DFT (r2SCAN) run on La3P2Te [Immm] finished: formation energy = -1.86 eV/atom
DFT (r2SCAN) run on AlMg4 [Immm] finished: volume = 21.1 Å³/atom
rVV10 run on Y2Cl2IBr3 [P1] finished: bulk modulus = 12 GPa
mTASK run on Ba2LaRuO6 [R-3], -2% uniaxial strain along [11-20] (remark: not the ground state) finished: largest spin moment on one atom = 2.238 μB; vs measured: unstrained Ba2LaRuO6 (P-1): ordered moment 1.96 μB (powder, for Ru, neutron diffraction)
hybrid DFT (HSE06) run on C6TiV2Zr3 [P3m1] finished: volume = 11.0 Å³/atom
MACE-MPA-0 (machine-learned potential) run on AlAsO4 [Fd-3m] finished: shear modulus (Hill average) = 60.44 GPa, Young's modulus (Hill average) = 163.3 GPa, elastic constant C11 = 212.0 GPa, elastic constant C12 = 168.3 GPa, elastic constant C44 = 116.0 GPa, highest zone-centre vibration of the computed cell = 966.5 cm⁻¹
DFT (LDA) run on CdNi2Zr [P4/mmm] finished: formation energy = -0.25 eV/atom
LDA (VWN) run on ZnSiPSb [Cc] finished: calculated band gap = 0.80 eV
LAK run on K2MgI4 [I4/mmm] finished: volume = 42.4 Å³/atom
PET-OMAD-S (machine-learned potential) run on L12 Rh3Ta, -3.6% uniaxial strain parallel to [110] finished: volume = 13.9 Å³/atom; vs measured: unstrained Rh3Ta (Pm-3m): volume 14.38 Å³/atom (diffraction)
DFT (r2SCAN) run on Hf2Sn [Cmmm], (100) plane strained biaxially by +1% (remark: without LO-TO splitting) finished: highest zone-center phonon frequency = 174 cm-1
optPBE-vdW run on chloromagnesite (Cl2Mg) finished: volume = 22.9 Å³/atom; vs measured: volume 21.88 Å³/atom (diffraction)